Simulation summary

- vanadium(III) nitride (VN) (P6_3/mmc, no. 194): r2SCAN V/N 8.5 A^3/atom [measured: VN (Fm-3m): volume = 8.82 Å³/atom (293 K, diffraction)]
- InScSi2O7 (C2, no. 5): r2SCAN V/N 11.8 A^3/atom
- MoTaS4 (P-6m2, no. 187): rVV10 V/N 19.3 A^3/atom
- fluorite-type cobalt disilicide, P = 5 GPa: GFN1-xTB (tight binding) V/N 13.3 A^3/atom [measured: CoSi2 (Fm-3m) at ambient pressure: volume = 12.87 Å³/atom (diffraction)]
- MnP-type palladium monogermanide, +2% isotropic strain within the (010) plane: PET-MAD-S 1.6 (machine-learned potential) V/N 16.4 A^3/atom [measured: unstrained PdGe (Pnma): volume = 15.75 Å³/atom (diffraction)]
- Fe2CoCu (P2/m): EAM (force field) V/N 11.6 A^3/atom
- SnReSe4 (P-3m1, no. 164): rev-vdW-DF2 V/N 23.2 A^3/atom
- CsCl-type MgAg: PBE V/N 18.7 A^3/atom [measured: volume = 18.00 Å³/atom (diffraction)]
- wurtzite zinc monoselenide (P6_3mc, no. 186): r2SCAN V/N 22.7 A^3/atom [measured: volume = 22.39 Å³/atom (diffraction)]
- HgCuAs (P4/nmm, no. 129), P = 6 GPa: PBEsol V/N 16.8 A^3/atom
- TiTa (Cmmm, no. 65): PBEsol V/N 17.0 A^3/atom
- TiSnO4 (Pnc2, no. 30): PBE V/N 11.5 A^3/atom
- xenotime-type scandium(III) phosphate, +0.5% isotropic strain within the (001) plane: PBEsol V/N 10.5 A^3/atom [measured: unstrained ScPO4 (I41/amd): volume = 10.50 Å³/atom (diffraction)]
- Al5InP4As2 (Cm, no. 8): LDA V/N 21.5 A^3/atom
- AuNi2 (I4/mmm, no. 139), ISPIN = 1: PBE V/N 13.3 A^3/atom
- Mg2Zn3O5 (Imm2, no. 44), -3% isotropic strain within the (010) plane: rigid-ion Morse (force field) V/N 11.5 A^3/atom
- Mg2CdWTe6 (Fm-3m, no. 225): PBEsol V/N 32.1 A^3/atom
- TiNiSi2 (P4/mmm, no. 123), -1% isotropic strain within the (001) plane: PBEsol V/N 12.3 A^3/atom
- trigonal elemental selenium: PBE+D3(BJ) V/N 24.4 A^3/atom [measured: volume = 26.10 Å³/atom (diffraction)]
- cadmium manganite (CdMn2O4) (I4_1/a, no. 88): PBEsol (remark: not the ground state) V/N 11.8 A^3/atom
- Hg2ZnTe3 (I-4m2): rev-vdW-DF2 V/N 34.4 A^3/atom
- copper(I) gallium oxide (CuGaO2) (R3m, no. 160), uniaxially strained by -0.5% along [1-100]: PBEsol V/N 11.9 A^3/atom [measured: unstrained CuGaO2 (R-3m): volume = 11.32 Å³/atom (diffraction)]
- La2FeAlO6 (P4/mmm, no. 123): PET-OMat-S (machine-learned potential) V/N 11.3 A^3/atom
- Mg4CuO5 (I4/mmm): PBE V/N 9.8 A^3/atom